Simulation summary

crystal, symmetry, experiment, method, remark, result
tantalum trichloride, "C2/m, no. 12", "TaCl3 (cubic): formation enthalpy -552.3 kJ/mol, or -1.431 eV/atom (298 K)", RPBE, -, ΔHf -1.12 eV per atom
rhombohedral caesium germanium iodide, -, -, PBE, -, ΔHf -0.85 eV per atom
B20 osmium monosilicide, -, a = 4.729 Å, optB86b-vdW, -, lattice parameter a 4.777 Å
olivine-type Tm2ZnS4, -, band gap 3.6 eV (olivine type), PBE0, 4f levels left out, calculated band gap Eg 4.08 eV